HSE06 gives PbSe3Te2Zn4 (Cm, no. 8) (remark: without LO-TO splitting) a highest zone-center phonon of 217 cm-1.
PET-MAD-S 1.6 (machine-learned potential) predicts that intermetallic Au4AgSn3 (Pmm2, no. 25) (remark: without LO-TO splitting) has a highest zone-center phonon of 172 cm-1.
PET-OMAD-S (machine-learned potential) predicts that ordered Hf0.25Zr0.25Ti0.5N (Cmmm, no. 65) (remark: without LO-TO splitting) has a highest zone-center phonon of 658 cm-1.
r2SCAN gives Li3Ga (Fm-3m) (-3.6% biaxial strain in the (110) plane) (remark: without LO-TO splitting) a highest zone-center phonon of 438 cm-1.
HSE06 predicts that Br3PSr3 (Pm-3m, no. 221) (remark: without LO-TO splitting) has a highest zone-center phonon of 191 cm-1.
MACE-MPA-0 (machine-learned potential) predicts that Ti5Cu3 (P4/mmm) (remark: without LO-TO splitting) has a highest zone-center phonon of 278 cm-1.
PBEsol predicts that ordered Cd0.6Zn0.4S0.2Se0.8 (R3m, no. 160) (remark: without LO-TO splitting) has a highest zone-center phonon of 286 cm-1.
r2SCAN predicts that BCa2IN2 (R-3m, no. 166) (remark: without LO-TO splitting) has a highest zone-center phonon of 1753 cm-1.
r2SCAN predicts that D03 Fe3Ga (remark: without LO-TO splitting) has a highest zone-center phonon of 289 cm-1.
r2SCAN predicts that TiIrGe (titanium iridium germanide) (P-6m2, no. 187) (remark: without LO-TO splitting) has a highest zone-center phonon of 260 cm-1.
r2SCAN gives AlNbO4 (aluminum niobium oxide) (Pnc2, no. 30) (remark: without LO-TO splitting) a highest zone-center phonon of 883 cm-1.
PBEsol gives intermetallic NbZn2 (P6/mmm, no. 191) (remark: without LO-TO splitting) a highest zone-center phonon of 267 cm-1.
MACE-MPA-0 (machine-learned potential) gives Nb3Fe (Fm-3m) (on the lattice of Nb3Ru) (remark: without LO-TO splitting) a highest zone-center phonon of 219 cm-1.
MACE-MPA-0 (machine-learned potential) gives ordered Zr0.5Hf0.5NiGe2 (P4mm, no. 99) (remark: without LO-TO splitting) a highest zone-center phonon of 251 cm-1.
BEEF-vdW predicts that KBrF2 (P63/mmc) (remark: without LO-TO splitting) has a highest zone-center phonon of 472 cm-1.
HSE06 predicts that intermetallic Hf2Ti2Ru (R-3m, no. 166) (remark: without LO-TO splitting) has a highest zone-center phonon of 265 cm-1.
MEAM (force field) gives fluorite-type Al2Pt (Fm-3m, no. 225) ([001], [110] shear strain component = +2.25%) (remark: without LO-TO splitting) a highest zone-center phonon of 407 cm-1.
PBEsol predicts that CaNi4P2Si (P4/mmm, no. 123) (remark: without LO-TO splitting) has a highest zone-center phonon of 375 cm-1.
MACE-MPA-0 (machine-learned potential) predicts that Hf5Ru3 (P4/mmm) (remark: without LO-TO splitting) has a highest zone-center phonon of 195 cm-1.
PBEsol gives intermetallic CaAg3Ga2 (Cmmm, no. 65) (+2% biaxial strain in (001), no Poisson relaxation) (remark: without LO-TO splitting) a highest zone-center phonon of 209 cm-1.
MACE-MPA-0 (machine-learned potential) predicts that Mn6N (manganese nitride) (P-31m, no. 162) (remark: without LO-TO splitting) has a highest zone-center phonon of 580 cm-1.
LDA predicts that CsTaO3 (Pm-3m) (remark: without LO-TO splitting) has a highest zone-center phonon of 430 cm-1.
r2SCAN predicts that CuS (copper sulfide) (P6_3mc, no. 186) (remark: without LO-TO splitting) has a highest zone-center phonon of 328 cm-1. As measured, CuS (P63/mmc) has a highest zone-centre phonon of 475 cm⁻¹ (film, Raman spectroscopy).
PBEsol predicts that ZrVInC (zirconium vanadium indium carbide) (P-3m1, no. 164) (remark: without LO-TO splitting) has a highest zone-center phonon of 650 cm-1.
PBEsol predicts that intermetallic Hf3RuZn2 (P4/mmm, no. 123) (remark: without LO-TO splitting) has a highest zone-center phonon of 185 cm-1.
r2SCAN predicts that CdTe (cadmium telluride) ([001], [110] shear strain component = +2.25%) (remark: without LO-TO splitting) has a highest zone-center phonon of 137 cm-1. When unstrained CdTe (F-43m) is measured, the highest zone-centre phonon is 141 cm⁻¹ (Raman scattering).
PBEsol gives OsP4Si4 (P1, no. 1) (uniaxially strained by -3% along [010]) (remark: without LO-TO splitting) a highest zone-center phonon of 533 cm-1.
PET-OMat-S (machine-learned potential) predicts that Cr5Pt (Cmmm) (remark: without LO-TO splitting) has a highest zone-center phonon of 280 cm-1.
r2SCAN predicts that ordered AlP0.5Sb0.5 (I-42d, no. 122) (remark: without LO-TO splitting) has a highest zone-center phonon of 417 cm-1.
PET-OMat-S (machine-learned potential) gives Br2Cl4K2Mo (I4/mmm, no. 139) (remark: without LO-TO splitting) a highest zone-center phonon of 309 cm-1.
MACE-MPA-0 (machine-learned potential) predicts that ZrNi3B (zirconium nickel boride) (Pm-3m, no. 221) (remark: without LO-TO splitting) has a highest zone-center phonon of 607 cm-1.
r²SCAN+rVV10 predicts that GeS2Sb2Te2 (R3m, no. 160) ([11-20], [0001] shear strain component = +3.6%) (remark: without LO-TO splitting) has a highest zone-center phonon of 249 cm-1.